Computed values

Crystal	Symmetry	System	expt.	Method	Atomic volume [Å³/atom]
Sc6NiPd2Zn3	Cmmm	-	-	r2SCAN	18
ordered Hf0.5Zr0.5Au4	#83	-	-	PET-OMat-S (machine-learned potential)	18
CoPS	P213	-	-	r2SCAN+rVV10	13
Ag3In2GaTe6	C2	-	-	r2SCAN0	33
barium azide (BaN6)	#70	-	-	HISS	17
AuAg4 intermetallic	#71	-	-	HISS	18
CaCdRuZn3	R3m	-	-	optPBE-vdW	18
barium zinc fluoride (Ba2ZnF6)	#164	-	-	SevenNet-0+D3(BJ) (machine-learned potential)	15
copper mercury indium selenide (CuHg2InSe4)	#121	-	-	LDA	26
InGaTe2	P3m1	-2.4% biaxial strain in the (0001) plane	-	PET-OMat-S+D3(BJ) (machine-learned potential)	31
In4NAs3	#25	-	-	HSE06	25
CdPbSeTe	#156	4.5 GPa	-	LDA	28
Li5Pd intermetallic	#189	-	-	HSE06	16
YPtAuAg intermetallic	#119	under uniaxial strain of +1% in the [001] direction	-	r2SCAN	19
Cd2Hg4Se3S3	#1	-	-	PBEsol	27
ordered Mg0.75Cd0.25O	#47	under uniaxial strain of -0.75% in the [100] direction	-	r2SCAN+D3(BJ)	10
hexagonal-diamond Ge	P63/mmc	-	Ge (Fd-3m): volume = 22.64 Å³/atom (298 K, diffraction)	optB88-vdW	24
Cd5S2Se3	R3m	-0.5% biaxial strain in the (0001) plane	-	Stillinger-Weber (force field)	26
CdNbPt2 intermetallic	#123	-	-	PBEsol	16
RhCuAl6	Fm-3m	-	-	HSE06	15
BaSrAuAs	F-43m	-	-	r2SCAN	30
platinum iridium silicide (Pt3IrSi2)	#115	-	-	OFR2	15
hexagonal boron nitride	-	-	volume = 9.04 Å³/atom (diffraction)	r2SCAN+rVV10	9
Cd3HgS3Te	#7	-	-	r2SCAN	28